DFT results

Task: estimate the PBE result for LuTaO4 [P2/c] (+1.5% uniaxial strain along [100], other dimensions held) (remark: doubtful).
Answer: m_e* 1.63 m_e

Experimentally, MgZnO2 (alloy, P63mc) has a band gap of 4.5 eV (film).
Q: What does GW (G0W0@PBE) give for MgZnO2 [P3m1, no. 156]?
A: The calculated direct band gap is 3.411 eV.